Computed values

* Ga2AlP2As (Imm2): rSCAN computed band gap 1.83 eV
* Al3N2P (P31m), using the Ga3N2P cell parameters: vdW-DF3-opt1 computed band gap 1.07 eV
* Sn3CSi2 (Imm2): r²SCAN+rVV10 computed band gap 0.00 eV
* BaAuZn2Ga (Imm2): HSE06 computed band gap 0.00 eV
* MnAgAu2S4 (I-42m): WC computed band gap 0.00 eV
* HgGaSe (P-6m2): LDA computed band gap 0.00 eV
* TiSnS2Te2 (P3m1), on the lattice of ZrSnS2Te2: HSE06+D3(BJ) computed band gap 0.00 eV
* cubic Na3Sb, biaxially strained by +0.75% in the (001) plane: HSE06 computed band gap 1.10 eV [experiment: unstrained Na3Sb (α, P63/mmc): band gap 1.1 eV]
* Ti5S2Se6Te2 (P3m1), biaxially strained by +1% in the (0001) plane: vdW-DF3-opt2 computed band gap 0.00 eV
* NaRhF6 (R-3), biaxially strained by -2.4% in the (0001) plane: MS0 computed band gap 0.00 eV
* ZrP2 (P6/mmm): HISS computed band gap 0.00 eV
* MgCdZn2Te3S (Cm): HISS computed band gap 2.25 eV
* La6Zn4AlSi (I4/mmm): r²SCAN+SOC computed band gap 0.00 eV
* chalcopyrite AgAlS2 (I-42d), -1.2% biaxial strain in the (001) plane: HSE06 computed band gap 3.19 eV [experiment: unstrained AgAlS2 (I-42d): band gap 3.19 eV (single crystal, 300 K, thermoreflectance)]
* Hg2AsI2 (P-1), external pressure of 8 GPa: M05 computed band gap 2.05 eV
* chalcopyrite CuAlSe2 (I-42d), uniaxial strain ε = +2.25% along [110]: r2SCAN computed band gap 1.44 eV [experiment: unstrained CuAlSe2 (I-42d): band gap 2.67 eV (295 K)]
* MgHgC4N4S4 (I-4): r²SCAN0 computed band gap 4.68 eV
* TlSbF4 (C2), biaxially strained by +1% in the (001) plane: HISS computed band gap 5.87 eV
* FeOsRhGe (F-43m): HISS computed band gap 0.00 eV
* Au2AgSn (P4/mmm): SCAN computed band gap 0.00 eV
* LaLuSe3 (Pnma): r²SCAN+SOC computed band gap 2.12 eV
* Cu2HgIn2Se5 (Cm): N12-SX computed band gap 0.35 eV
* Ge6SiC (P3m1), biaxially strained by -0.75% in the (0001) plane: r2SCAN computed band gap 0.00 eV
* zinc-blende CdSe (F-43m), -2.4% uniaxial strain along [111]: r2SCAN computed band gap 0.95 eV [experiment: unstrained CdSe (zincblende, F-43m): band gap 1.67 eV]